Compound & Space group & System & Theory & Remark & Result & experiment \\
\hline
ordered Sc0.5In0.5N & P2/m & - & DFT-PBEsol & - & average electron effective mass 0.46 m₀ & - \\
NbPtS4 & P2/m & external pressure of 0.5 GPa & PBE+D3(BJ) & - & calculated Eg 0.00 eV & - \\
nitratine (NaNO3) & - & external pressure of 8 GPa & PET-OMat-S (machine-learned potential) & - & mean atomic volume 10.8 Å³/atom & NaNO3 (R-3c) at ambient pressure: volume = 12.50 Å³/atom (diffraction) \\
CrSBr & - & 2D sheet & DFT-PBEsol & doubtful & average electron effective mass 0.34 m₀ & - \\
SnC & R3m & (0001) in-plane biaxial strain of +0.75% & DFT-PBE & - & strain perpendicular to the (0001) plane -0.251 % & - \\
BaHgPbSe3 & P-6 & external pressure of 4 GPa & PBE+rVV10L & - & mean atomic volume 30.2 Å³/atom & - \\
ordered Hg0.5Zn0.5S & P3m1 & (0001) in-plane biaxial strain of -3.6% & DFT-PBEsol & - & mean atomic volume 21.2 Å³/atom & - \\
ordered Al0.5In1.5O3 & Pm & - & DFT-PBEsol & - & density 6.389 g/cc; average nearest-neighbour interatomic distance 2.022 angstrom; lattice parameter along the a axis 6.364 angstrom; b 3.159 angstrom; cell parameter along the c axis 6.400 angstrom; interaxial angle β in the conventional cell 109.2 degrees & - \\
ordered Ga0.5Al0.5P & P3m1 & +1.6% axial strain in the [0001] direction & revPBE & - & direction-averaged hole mass mh (harmonic mean) 0.299 m₀; energy relative to the unstrained structure 2.572 meV atom⁻¹; uniaxial stress σ (positive in tension) 2.393 GPa & - \\
ordered Ge0.2Si0.8 & R3m & - & DFT-PBEsol & - & mean atomic volume 20.5 Å³/atom & - \\
ZrMoN2 & P-3m1 & - & PET-OMat-S (machine-learned potential) & - & Voigt–Reuss–Hill shear modulus 147.2 GPa; Young's modulus (Voigt–Reuss–Hill average) 371.2 GPa; C11 393.4 GPa; C12 121.1 GPa; C13 213.2 GPa; C33 514.5 GPa & - \\
trigonal Se & P3221 & - & PBE+D3(BJ) & - & direction-averaged hole mass mh (harmonic mean) 0.223 m₀ & hole mass = 1.4 m_e (trigonal, density-of-states) \\